Calculated properties

rVV10 predicts that ordered In₂S₀.₅Se₀.₅ (space group C2/m, No. 12) has a volume of 28.7 Å³/atom. r²SCAN gives TiSi₂C₃ (space group P3m1, No. 156) a volume of 11.2 Å³/atom. HSE06 predicts that CuRh₂Hf₃ (space group P4/mmm, No. 123) has a volume of 17.2 Å³/atom. SOGGA gives Ti₃WCN (space group Amm2, No. 38) a volume of 12.2 Å³/atom. r2SCAN+D3(BJ) gives ordered GaTe₀.₅Se₀.₅ (space group P6̄m2, No. 187) (+1.2% strain applied along the [112̄0] axis) a volume of 27.5 Å³/atom. r2SCAN+SOC predicts that Cd₂SnSiBi₄ (space group I4̄2m, No. 121) has a volume of 36.4 Å³/atom. r²SCAN predicts that Mn₂CaP₂ (space group P3̄m1, No. 164) (+0.75% strain applied along the [0001] axis) has a volume of 17.9 Å³/atom. r2SCAN+SOC predicts that NaSrRhF6 (space group P312) has a volume of 15.1 Å³/atom. LDA predicts that cesium lead bromide (CsPbBr₃) (space group I4/mcm, No. 140) has a volume of 37.1 Å³/atom. In the lab, CsPbBr3 (Pnma) shows a volume of 39.66 Å³/atom (293 K, diffraction). rVV10 predicts that TaGa2F8 (space group C2/m) (remark: doubtful: two programs disagree under rVV10) has a volume of 14.9 Å³/atom. HSE06 gives Pb2CaMoO6 (space group C2/m) a volume of 14.2 Å³/atom. PBEsol predicts that dimagnesium carbide (Mg₂C) (space group Fm3̄m, No. 225) has a volume of 13.3 Å³/atom. PET-OMat-S (machine-learned potential) gives Mo₂CaO₄ (space group Cmcm, No. 63) (remark: doubtful: it relaxed to a cell whose proportions differ from the given one's by over 8%) a volume of 12.7 Å³/atom. MACE-MPA-0 (machine-learned potential) predicts that Sc2MnRu3Si4 (space group C222) has a volume of 15.9 Å³/atom. r²SCAN predicts that TlKS (space group P3m1, No. 156) has a volume of 32.0 Å³/atom. optB86b-vdW predicts that CsLiCdO2 (space group P3m1) has a volume of 17.0 Å³/atom. r2SCAN+D3(BJ) predicts that In3Ga5Se5S3 (space group P3m1) (at 3 GPa) has a volume of 23.3 Å³/atom. r²SCAN predicts that Ru₂ScSrGe₂ (space group P4mm, No. 99) has a volume of 21.2 Å³/atom. PET-MAD-S 1.6 (machine-learned potential) gives strontium hexafluorogermanate (SrGeF₆) (space group Fm3̄m, No. 225) a volume of 18.7 Å³/atom. LDA gives TeAsBr (space group P63mc) a volume of 27.0 Å³/atom. TM predicts that L21 InAg₂Y has a volume of 20.5 Å³/atom. Experiment gives it a volume of 20.66 Å³/atom (diffraction). HSE06+D3(BJ) predicts that Pt₂TaS₃Te₃ (space group Cm, No. 8) has a volume of 21.0 Å³/atom. PET-OMat-S (machine-learned potential) gives Ba2AlNi3Ge4 (space group C222) a volume of 20.9 Å³/atom. HISS gives Al₂Co (space group Fm3̄m, No. 225) a volume of 14.4 Å³/atom.